Calculated properties

Q: What does HSE06 give for GeO2 (I4/m)?
A: The calculated minimum direct band gap is 4.97 eV and the calculated E_g^SOC is 4.98 eV.
In the lab, GeO2 (rutile, P42/mnm) shows a band gap of 4.68 eV (10 K, optical absorption).

Q: What does HSE06 give for F8 Na6 Zn1 (Fm-3m)?
A: The calculated minimum direct band gap is 7.41 eV and the calculated E_g^SOC is 7.41 eV.

Task: estimate the HSE06 result for C13H10N4O (P-1).
Answer: calculated minimum direct band gap 4.10 eV and calculated E_g^SOC 4.03 eV

Q: What does GW (G₀W₀@r2SCAN) give for K1 Rb1 S1 (Pnma)?
A: The calculated minimum direct band gap is 4.43 eV, the Z factor at the valence band edge is 0.77, the CBM quasiparticle weight Z is 0.84, the calculated E_g^SOC is 4.42 eV and the calculated minimum direct band gap with spin-orbit coupling is 4.42 eV.